When BaYPt2 (space group P4/mmm) is calculated with HSEsol+SOC, the calculated VBM–CBM gap is 0.0 eV.

When orthorhombic BiZnCaBaAs (space group Cmc2₁) is calculated with HISS, the calculated VBM–CBM gap is 0.7 eV.

We ran HSE06 on trigonal InSb₂ (space group P3̄m1) and found that its calculated VBM–CBM gap is 0.0 eV.

When trigonal Ge₂NiCl₆ (space group P3̄) is calculated with MS1, the calculated VBM–CBM gap is 2.2 eV.

We ran r2SCAN on orthorhombic Al₂Ga₃InSb₆ (space group C222) and found that its calculated VBM–CBM gap is 0.8 eV.

When V2Ru3Ir3 (space group P-6m2) is calculated with HSE06, the calculated VBM–CBM gap is 0.0 eV.

When In2Ga2Sb3As (space group P3m1) (-1.5% biaxial strain in the (0001) plane) is calculated with HSE06, the calculated VBM–CBM gap is 0.0 eV.

We ran HSE06 on Mg2TaN3 (space group C2/c) and found that its calculated VBM–CBM gap is 2.6 eV.

When Hf3MoIr2 (space group Cmmm) is calculated with HSE06, the calculated VBM–CBM gap is 0.0 eV.

We ran LDA (VWN) on tetragonal NiHfSc (space group P4/nmm) (fixed YHfNi cell) and found that its calculated VBM–CBM gap is 0.0 eV.

We ran HSEsol on cubic Li₃AsSe₄ (space group P4̄3m) and found that its calculated VBM–CBM gap is 1.0 eV.

When orthorhombic Ga₃Al₂N₄P (space group Imm2) is calculated with rMS-RPBEl, the calculated VBM–CBM gap is 0.2 eV.

In the lab, Al3GaN4 (alloy, P63mc) shows a band gap of 5.2 eV (film, doped, 295 K, photoluminescence). When rhombohedral Al₃GaN₄ (space group R3̄m) (-3% (0001) biaxial strain) is calculated with HSE06, the calculated VBM–CBM gap is 4.7 eV.

When rhombohedral MnCu₃ (space group R3̄m) is calculated with HSE12s (remark: not the ground state), the calculated VBM–CBM gap is 0.0 eV.

We ran HSE06 on Pt2Ni2CuRu3 (space group Fmmm) (+1% biaxial strain in the (001) plane) and found that its calculated VBM–CBM gap is 0.0 eV.

We ran PBEsol on tetragonal Mg₃SeTe₂ (space group I4̄m2) and found that its calculated VBM–CBM gap is 2.1 eV.

We ran r2SCAN on tetragonal MoZr₄ (space group I4/m) (fixed Ti₄Mo cell) and found that its calculated VBM–CBM gap is 0.0 eV.

When unstrained GeBi4Te7 (P-3m1) is measured, the band gap is 0.21 eV (electrical resistivity). When trigonal GeBi₄Te₇ (space group P3̄m1) (-0.8% uniaxial strain parallel to [112̄0]) is calculated with DD-r²SCANH, the calculated VBM–CBM gap is 0.9 eV.

When Si0.5Ge0.5 (alloy, amorphous) is measured, the optical gap is 1.45 eV (film, hydrogenated a-Si,Ge:H, about 50 at.% Ge, glow discharge, Tauc plot). When tetragonal SiGe (space group P4₃22) is calculated with TASK, the calculated VBM–CBM gap is 0.9 eV.

In experiments on InP (P63mc), the band gap is 1.42 eV (nanostructure, 300 K, photoluminescence). We ran HSE06 on wurtzite InP (space group P6₃mc) (+4.5% shear, axes [112̄0] and [0001]) and found that its calculated VBM–CBM gap is 1.3 eV.

Experiment gives Zn0.40Cd0.60Te (alloy, F-43m) a band gap of 1.84 eV (film, 4.5 K, exciton photoluminescence plus binding energy). We ran HSEsol on rhombohedral Zn₂Cd₃Te₅ (space group R3m) (+1.5% uniaxial strain parallel to [112̄0]) and found that its calculated VBM–CBM gap is 1.6 eV.

We ran optB86b-vdW on cubic NiSi₂ (space group Fm3̄m) (-2.25% (110) biaxial strain) and found that its calculated VBM–CBM gap is 0.0 eV.

We ran HSEsol+SOC on monoclinic Mg₂SiTe₃Se (space group Cm) and found that its calculated VBM–CBM gap is 2.5 eV.

When trigonal V₃HfSi₂C₂ (space group P3m1) is calculated with r²SCAN+SOC, the calculated VBM–CBM gap is 0.0 eV.